| Formula | Symmetry | System | Theory | Remark | Result | experimental value |
|---|---|---|---|---|---|---|
| Li2RuBr6 | R-3 | - | DFT-HSE06 | - | maximum site-projected spin moment 1.617 μ_B | - |
| magnetite (Fe3O4) | - | at 20 GPa | DFT-PBEsol | doubtful: the run may have ended in a false, metastable or unconverged electronic or spin state | maximum site-projected spin moment 3.019 μ_B | Fe3O4 (Fd-3m) at ambient pressure: ordered moment = 3.82 μB (single crystal, for Fe, 298 K, A (tetrahedral) site, 1.2% Ti, room temperature uncertain) |
| ilmenite-type NiTiO3 | - | +4.5% uniaxial strain along [1-100] | PBEsol+SOC | not the ground state | maximum site-projected spin moment 1.515 μ_B; largest absolute orbital contribution to an atom's magnetic moment 0.153 μ_B | unstrained NiTiO3 (R-3): ordered moment = 2.25 μB (powder, for Ni, neutron diffraction) |
| MnSiO3 | R-3 | +1.6% biaxial strain in the (0001) plane, other dimensions held | DFT-PBEsol | - | maximum site-projected spin moment 4.137 μ_B; E(ε) − E(0) 7.528 meV per atom; mean biaxial stress (tension positive) 7.816 GPa | - |
| NiAl2S4 | C2/m | on the lattice of NiGa2S4 | optB86b-vdW | - | maximum site-projected spin moment 1.202 μ_B | - |
| NbVF6 | I4/mmm | +1% uniaxial strain along [110] | rMS-RPBEl | - | maximum site-projected spin moment 2.459 μ_B | - |
| La6IrO12 | R-3 | +2.4% uniaxial strain along [0001] | vdW-DF-cx | - | maximum site-projected spin moment 1.481 μ_B | - |
| Mo2TiS3Se3 | R3 | on the lattice of Zr2TiS3Se3 | PBEsol+SOC | - | maximum site-projected spin moment 0.989 μ_B; largest absolute orbital contribution to an atom's magnetic moment 0.045 μ_B | - |
| MgMn2Hg2Te5 | Imm2 | on the lattice of MgCd2Hg2Te5 | AM05+U | - | maximum site-projected spin moment 4.585 μ_B | - |
| Ba2OsBiO6 | R-3 | - | rev-vdW-DF2 | not the ground state | maximum site-projected spin moment 1.989 μ_B | - |
| GdRbO2 | R-3m | - | DFT-HSE06 | - | maximum site-projected spin moment 6.943 μ_B | - |
| FrOsF6 | R-3m | - | optB86b-vdW+SOC | - | maximum site-projected spin moment 2.027 μ_B; largest absolute orbital contribution to an atom's magnetic moment 0.149 μ_B | - |
| LiRuCl6 | R-3 | - | DFT-r2SCAN | not the ground state | maximum site-projected spin moment 1.851 μ_B | - |
| Cu2NiSiO4 | P2/m | +0.8% uniaxial strain along [001] | DFT-HSE06 | - | maximum site-projected spin moment 1.710 μ_B; E(ε) − E(0) 0.557 meV per atom; applied uniaxial stress (σ > 0 for tension) 2.235 GPa | - |
| corundum-type V2O3 | R-3c | - | DFT-HSE06 | - | maximum site-projected spin moment 1.674 μ_B | ordered moment = 1.2 μB (for V) |
| LiLu2RuO6 | P21/c | on the lattice of LiLa2RuO6 | HISS | doubtful: differences from other cells or methods may come from unequal k-meshes, smearings or other settings | maximum site-projected spin moment 2.015 μ_B | - |